Task: estimate the PET-OMat-S (machine-learned potential) result for rhombohedral iron(III) oxide (R-3c, No. 167).
Answer: lowest optical phonon at the zone centre (negative if imaginary) 167.9 cm⁻¹

Task: estimate the r²SCAN+D3(BJ) result for dry ice (carbon dioxide) (under an applied pressure of 6 GPa) (remark: without LO-TO splitting).
Answer: highest zone-center phonon 2424 cm-1
Experiment gives CO2 (alpha-CO2 (cubic), Pa-3) a highest zone-centre phonon of 2344 cm⁻¹ (film, 65 K, infrared transmission spectroscopy).

Q: What does DFT (r2SCAN) give for tetragonal LuP2Ti2Zr (I4mm, No. 107) ((001) plane strained biaxially by -0.75%)?
A: The density of states within about 0.2 eV of the Fermi level is 0.647 states/eV per atom, the energy relative to the unstrained cell is 1.745 meV/atom and the mean in-plane stress, positive in tension is -2.250 GPa.

Task: estimate the hybrid DFT (HSE06) result for trigonal AlAs2Ga3P2 (P3m1, No. 156) (+2.4% strain along the [1-100] axis, no transverse cell relaxation).
Answer: calculated band gap 1.61 eV